When RaTiO3 (space group R3m) is calculated with r²SCAN+rVV10, the volume per atom is 13.7 Å³/atom.
When AcSi2 (space group P6/mmm) is calculated with r²SCAN+rVV10, the volume per atom is 23.5 Å³/atom.
When Sc7GaN7 (space group P4/mmm) is calculated with r2SCAN meta-GGA, the volume per atom is 11.8 Å³/atom.
When RbNaY2O4 (space group P-6m2) is calculated with r2SCAN meta-GGA, the volume per atom is 15.5 Å³/atom.
We ran r²SCAN+rVV10 on CsAgSiTe3 (space group C2/m) and found that its volume per atom is 37.7 Å³/atom.
We ran r²SCAN+rVV10 on Mg2InAl3Te4Se4 (space group P2) and found that its volume per atom is 29.4 Å³/atom.
We ran r2SCAN meta-GGA on NiIr3Zn4 (space group Im-3m) and found that its volume per atom is 13.2 Å³/atom.
We ran r2SCAN meta-GGA on LiTaSiO5 (space group P21/c) and found that its volume per atom is 11.9 Å³/atom. In the lab, it shows a volume of 11.91 Å³/atom (diffraction).
We ran r²SCAN+rVV10 on ZnVOF5 (space group I4mm) and found that its volume per atom is 13.9 Å³/atom.
We ran B3LYP on Sr13YCu27PdO28 (space group P1) and found that its volume per atom is 15.7 Å³/atom.
We ran r2SCAN meta-GGA on Ba2ScCl7 (space group P2_1) and found that its volume per atom is 28.9 Å³/atom.
We ran r2SCAN meta-GGA on KTa2Mo2Si8N16 (space group Amm2) and found that its volume per atom is 12.3 Å³/atom.